Simulation summary

Within PET-OMAD-S (machine-learned potential), monoclinic TiMo5N6 in No. 12 is found to have a bulk modulus of 331 GPa.
Within rigid-ion Morse (force field), orthorhombic Zr3GeO8 in No. 65 is found to have a bulk modulus of 265 GPa.
orthorhombic RuMo3Si8 in No. 65 was studied in PET-OMat-S (machine-learned potential), where its bulk modulus equals 166 GPa.
orthorhombic PdCo3Si8 in No. 65 was studied in SevenNet-0 (machine-learned potential), where its bulk modulus equals 150 GPa.
Heusler TiCo2Sn in Fm-3m was studied in DFT (PBE), where its bulk modulus equals 166 GPa.
cubic TiRu in No. 221 (fixed HfRu cell) was studied in DFT (PBEsol), where its bulk modulus equals 110 GPa.
cubic Sr3CdF8 in No. 221 was studied in PET-MAD-S 1.6 (machine-learned potential), where its bulk modulus equals 81 GPa.
Co3Fe in P-3m1 was studied in EAM (force field), where its bulk modulus equals 165 GPa.
Within SevenNet-0 (machine-learned potential), CdZnSc4O8 in F-43m is found to have a bulk modulus of 139 GPa.
trigonal Sc2YN3 in No. 164 was studied in DFT (PBEsol), where its bulk modulus equals 195 GPa.
Within PET-MAD-S 1.6 (machine-learned potential), rhombohedral ZrGe2N4 in No. 160 is found to have a bulk modulus of 199 GPa.
HgZnTe2 in P-4m2 was studied in DFT (PBE), where its bulk modulus equals 39 GPa.
rhombohedral ordered Mg0.5Zn0.5GeO3 in No. 146 was studied in MACE-MPA-0 (machine-learned potential), where its bulk modulus equals 181 GPa.
MgPd in Pm-3m (on the lattice of MgAu) was studied in DFT (PBE), where its bulk modulus equals 55 GPa.
magnesiochromite (MgCr2O4) was studied in DFT (PBEsol) (remark: not the ground state), where its bulk modulus equals 187 GPa. In the lab, it shows a bulk modulus of 189.6 GPa (with its pressure derivative fixed at 4, by X-ray diffraction, on a single crystal).
Within r2SCAN+rVV10, trigonal HfSnS4 in No. 164 is found to have a bulk modulus of 38 GPa.